First-principles data

Ca2GeSe3 [Immm] by HSE => high-frequency dielectric constant 8.71, refractive index 2.95, birefringence magnitude 0.681, reflectance in the transparent region below the gap 0.244, electronic polarisability 25.5 Å³ per formula unit
Zn2TeS [Cm] by r²SCAN => high-frequency dielectric constant 6.77, ionic permittivity 3.25, refractive index 2.60, birefringence magnitude 0.019, reflectance in the transparent region below the gap 0.198, electronic polarisability 14.9 Å³ per formula unit
Ca3Mo2Si3O12 [Ia-3d] by PBEsol+U => high-frequency dielectric constant 3.74, ionic permittivity 5.91, refractive index 1.93, birefringence magnitude 0.000, reflectance in the transparent region below the gap 0.101, electronic polarisability 26.2 Å³ per formula unit
La2(SeO4)3 [R-3c] by HSE => high-frequency dielectric constant 2.33, refractive index 1.52, birefringence magnitude 0.018, reflectance in the transparent region below the gap 0.043, electronic polarisability 27.4 Å³ per formula unit
VTi2O6 [Pnnm] by HSE => high-frequency dielectric constant 5.67, refractive index 2.38, birefringence magnitude 0.268, reflectance in the transparent region below the gap 0.167, electronic polarisability 14.2 Å³ per formula unit
WMoO6 [P21/c] by HSE => high-frequency dielectric constant 8.16, refractive index 2.86, birefringence magnitude 0.051, reflectance in the transparent region below the gap 0.232, electronic polarisability 17.3 Å³ per formula unit
RbLiO [Pnma] by r²SCAN => high-frequency dielectric constant 2.94, ionic permittivity 7.68, refractive index 1.72, birefringence magnitude 0.106, reflectance in the transparent region below the gap 0.069, electronic polarisability 4.75 Å³ per formula unit
SrFeSe2O8 [P-1] by HSE => high-frequency dielectric constant 3.10, refractive index 1.76, birefringence magnitude 0.051, reflectance in the transparent region below the gap 0.076, electronic polarisability 15.3 Å³ per formula unit
rutile germanium(IV) oxide by HSE => high-frequency dielectric constant 3.85, refractive index 1.96, birefringence magnitude 0.084, reflectance in the transparent region below the gap 0.106, electronic polarisability 3.25 Å³ per formula unit [measured: electronic permittivity = 4.4 (along c), refractive index = 2.05 (tetragonal, rutile); GeO2 (hexagonal, P3121): size of the birefringence = 0.04]
Cd4MgO5 [I4/m] by r²SCAN => high-frequency dielectric constant 5.17, ionic permittivity 19.3, refractive index 2.27, birefringence magnitude 0.033, reflectance in the transparent region below the gap 0.151, electronic polarisability 17.2 Å³ per formula unit
MnZnS2 [P3m1] by r2SCAN and HSE06 => high-frequency dielectric constant 5.09, ionic permittivity 2.89, refractive index 2.26, birefringence magnitude 0.005, reflectance in the transparent region below the gap 0.149, electronic polarisability 11.3 Å³ per formula unit
SnBrCl [Pnma] by HSE => high-frequency dielectric constant 5.02, refractive index 2.24, birefringence magnitude 0.234, reflectance in the transparent region below the gap 0.147, electronic polarisability 11.6 Å³ per formula unit
CuLi6B4O10 [P-1] by r2SCAN and HSE06 => high-frequency dielectric constant 2.58, ionic permittivity 3.86, refractive index 1.61, birefringence magnitude 0.156, reflectance in the transparent region below the gap 0.054, electronic polarisability 16.4 Å³ per formula unit
SnHfO4 [I41/a] by r²SCAN (remark: has imaginary modes) => high-frequency dielectric constant 4.62, refractive index 2.15, birefringence magnitude 0.085, reflectance in the transparent region below the gap 0.133, electronic polarisability 8.86 Å³ per formula unit, highest infrared-active longitudinal optical mode frequency 737 cm⁻¹
RbH2PO4·H2O [P21/c] by r²SCAN => high-frequency dielectric constant 2.23, ionic permittivity 3.42, refractive index 1.49, birefringence magnitude 0.022, reflectance in the transparent region below the gap 0.039, electronic polarisability 8.85 Å³ per formula unit
Lu2Mo3O12 (lutetium molybdate) [C2/c] by HSE => high-frequency dielectric constant 4.02, refractive index 2.00, birefringence magnitude 0.054, reflectance in the transparent region below the gap 0.112, electronic polarisability 26.2 Å³ per formula unit
Al2Rb2Sb2O7 [P-3m1] by r²SCAN => high-frequency dielectric constant 3.00, ionic permittivity 3.60, refractive index 1.73, birefringence magnitude 0.097, reflectance in the transparent region below the gap 0.072, electronic polarisability 22.4 Å³ per formula unit
Zr(C2O4)(OH)2 [C2/c] by r²SCAN => high-frequency dielectric constant 3.13, ionic permittivity 4.39, refractive index 1.77, birefringence magnitude 0.205, reflectance in the transparent region below the gap 0.077, electronic polarisability 11.1 Å³ per formula unit
Pt2ZrMgSb2 [I-42d] by r²SCAN => high-frequency dielectric constant 19.2, ionic permittivity 3.80, refractive index 4.39, birefringence magnitude 0.092, reflectance in the transparent region below the gap 0.395, electronic polarisability 26.3 Å³ per formula unit
Ca3Al2N4 [C2/c] by r²SCAN => high-frequency dielectric constant 5.06, ionic permittivity 11.7, refractive index 2.25, birefringence magnitude 0.040, reflectance in the transparent region below the gap 0.148, electronic polarisability 16.4 Å³ per formula unit
C2H9N4NaO3S [P-1] by r2SCAN and r2SCAN+rVV10 => high-frequency dielectric constant 2.54, ionic permittivity 1.66, refractive index 1.60, birefringence magnitude 0.201, reflectance in the transparent region below the gap 0.053, electronic polarisability 15.7 Å³ per formula unit
CrAgTeO6 [Cc] by HSE => high-frequency dielectric constant 6.09, refractive index 2.47, birefringence magnitude 0.420, reflectance in the transparent region below the gap 0.179, electronic polarisability 16.2 Å³ per formula unit
Mo3Ca2O8 [P63mc] by r2SCAN+U and HSE06 => high-frequency dielectric constant 4.51, ionic permittivity 9.62, refractive index 2.12, birefringence magnitude 0.515, reflectance in the transparent region below the gap 0.129, electronic polarisability 23.0 Å³ per formula unit
FeC6H2O4N2·2H2O [P-1] by HSE => high-frequency dielectric constant 3.89, refractive index 1.97, birefringence magnitude 1.000, reflectance in the transparent region below the gap 0.107, electronic polarisability 22.4 Å³ per formula unit
Ag2BeSiTe4 [I-4] by r2SCAN and r2SCAN+rVV10 => high-frequency dielectric constant 9.07, ionic permittivity 1.55, refractive index 3.01, birefringence magnitude 0.031, reflectance in the transparent region below the gap 0.251, electronic polarisability 38.5 Å³ per formula unit
Li2Cs2GeO4 [P-1] by r²SCAN => high-frequency dielectric constant 2.97, ionic permittivity 6.21, refractive index 1.72, birefringence magnitude 0.026, reflectance in the transparent region below the gap 0.071, electronic polarisability 14.3 Å³ per formula unit
Sr2MgB2O6 [R-3m] by r²SCAN (remark: has imaginary modes) => high-frequency dielectric constant 3.05, refractive index 1.75, birefringence magnitude 0.097, reflectance in the transparent region below the gap 0.074, electronic polarisability 12.0 Å³ per formula unit, highest infrared-active longitudinal optical mode frequency 1384 cm⁻¹
MoWTe4 [Cmm2] by HSE => high-frequency dielectric constant 13.7, refractive index 3.71, birefringence magnitude 1.484, reflectance in the transparent region below the gap 0.331, electronic polarisability 30.5 Å³ per formula unit
FeMg2F6 [P42/mnm] by HSE => high-frequency dielectric constant 2.07, refractive index 1.44, birefringence magnitude 0.016, reflectance in the transparent region below the gap 0.032, electronic polarisability 6.37 Å³ per formula unit
LaSeO4F [C2/m] by HSE => high-frequency dielectric constant 2.64, refractive index 1.63, birefringence magnitude 0.041, reflectance in the transparent region below the gap 0.057, electronic polarisability 10.1 Å³ per formula unit
SnMg2GeP4 [I-4] by HSE => high-frequency dielectric constant 7.90, refractive index 2.81, birefringence magnitude 0.095, reflectance in the transparent region below the gap 0.226, electronic polarisability 31.3 Å³ per formula unit
HgBaGeSe4 [Ama2] by r2SCAN and r2SCAN+rVV10 => high-frequency dielectric constant 6.32, ionic permittivity 6.85, refractive index 2.51, birefringence magnitude 0.391, reflectance in the transparent region below the gap 0.186, electronic polarisability 31.9 Å³ per formula unit